Calculated properties

ordered Sn0.5Ge0.5Se2 (P-3m1) by r2SCAN+D3(BJ) → atomic volume 25 Å³ per atom
Ca5OSe4 (I4/mmm), P = 8 GPa by GGA-PBEsol → atomic volume 21 Å³ per atom
tungsten(VI) sulfide (P4/nmm) by SevenNet-l3i5+D3(BJ) (machine-learned potential) (remark: doubtful: it relaxed to a cell whose proportions differ from the given one's by over 8%) → atomic volume 30 Å³ per atom
zinc monoxide (P4/mmm) by vdW-DF-C09 (remark: doubtful: it relaxed to a cell whose proportions differ from the given one's by over 8%) → atomic volume 12 Å³ per atom; vs experimental value: ZnO (P63mc): volume 11.90 Å³/atom (298 K, diffraction)
PbSc2B2O7 (R32) by GGA-PBE → atomic volume 17 Å³ per atom
SnSi5 (Imm2) by GGA-PBE → atomic volume 23 Å³ per atom
Al2B3N2P3 (Cm), +1.5% uniaxial strain along [010] by MACE-MPA-0 (machine-learned potential) → atomic volume 12 Å³ per atom
dicalcium nitride hydride (P-3m1) by LAK → atomic volume 17 Å³ per atom; vs experimental value: Ca2NH (Fd-3m): volume 16.28 Å³/atom (293 K, diffraction)
ordered CdSe0.25Te0.75 (C2/m) by DFT-LDA → atomic volume 25 Å³ per atom
PdNi (P-6m2), +2.25% biaxial strain in the (10-10) plane by SevenNet-l3i5 (machine-learned potential) → atomic volume 14 Å³ per atom
Hf2N2O (I4/mmm) by r²SCAN → atomic volume 17 Å³ per atom
Be2Si (Fm-3m), +0.5% (001) biaxial strain by DFT-LDA → atomic volume 12 Å³ per atom
CdZn2S2Se (P3m1) by Stillinger-Weber (force field) → atomic volume 22 Å³ per atom
K2CdHgCl6 (P4/mmm), at 1.5 GPa by SevenNet-l3i5 (machine-learned potential) → atomic volume 28 Å³ per atom
Ga2CO (P3m1), P = 7.5 GPa by PET-MAD-S 1.6 (machine-learned potential) → atomic volume 12 Å³ per atom
Y3Sc4N7 (R-3m), R-3m chemical order, 29% hetero-pairs by MACE-MPA-0+D3(BJ) (machine-learned potential) → atomic volume 13 Å³ per atom
Ag2Cu3NiSn2 (Pm), -4.5% uniaxial strain along [010] by GGA-PBE → atomic volume 16 Å³ per atom
chromic bromide (R-3), ε_[1-100] = -1.5%, uniaxial by rev-vdW-DF2 → atomic volume 26 Å³ per atom; vs experimental value: unstrained CrBr3 (R-3): volume 25.74 Å³/atom (diffraction)
BaPbHf2O6 (Pm) by MACE-MPA-0 (machine-learned potential) → atomic volume 15 Å³ per atom
HfMoO5 (C2/m), ε_[100] = -2.4%, uniaxial by r²SCAN → atomic volume 14 Å³ per atom
ordered Si2.5Ge0.5P4 (Pm), -3% (010) biaxial strain by SevenNet-0 (machine-learned potential) → atomic volume 20 Å³ per atom
MnCo2Pd (P4mm), ε_[110] = +2%, uniaxial by GGA-PBE → atomic volume 13 Å³ per atom
rock-salt barium monoselenide, P = 0.5 GPa by PBE+D3(BJ) → atomic volume 35 Å³ per atom; vs experimental value: BaSe (Fm-3m) at ambient pressure: volume 35.94 Å³/atom (diffraction)
Sc2AlGaO6 (R-3), P = 15 GPa by PET-OMAD-S (machine-learned potential) → atomic volume 9 Å³ per atom
ordered Sc0.5Al0.5N (P-6m2) by GGA-PBEsol → atomic volume 12 Å³ per atom
ordered W0.5Mo0.5N (P3m1) by r2SCAN+D3(BJ)-ATM → atomic volume 10 Å³ per atom
elemental barium (Im-3m) by PET-OMAD-S (machine-learned potential) → atomic volume 58 Å³ per atom; vs experimental value: volume 62.50 Å³/atom (5 K, diffraction)
MgCu2Zn3O6 (R3) by GGA-PBE → atomic volume 12 Å³ per atom
MgZnSc4O8 (F-43m), ε_[001] = -2.4%, uniaxial by rigid-ion Morse (force field) → atomic volume 12 Å³ per atom
ferroelectric lithium metatantalate, +3.6% (0001) biaxial strain by GGA-PBE → atomic volume 11 Å³ per atom; vs experimental value: unstrained LiTaO3 (R3c): volume 10.56 Å³/atom (diffraction)
MnAl (Pm-3m) by MS2 → atomic volume 12 Å³ per atom
δ-AuSn by GGA-PBEsol → atomic volume 22 Å³ per atom; vs experimental value: volume 22.35 Å³/atom (diffraction)